| Compound | Space group | Functional | Energy of the unoccupied 4f level above the Fermi level [eV] | Valency of the lanthanide ion within Hubbard-I |
|---|---|---|---|---|
| orthorhombic AlIr2Sm2 | Immm | the Hubbard-I limit (on PBEsol, with multiplets scaled to measurement) | 1.33 | 3 |
| orthorhombic Ir2Sm2Li | Immm | the Hubbard-I limit (on PBEsol, with multiplets scaled to measurement) | 1.52 | 3 |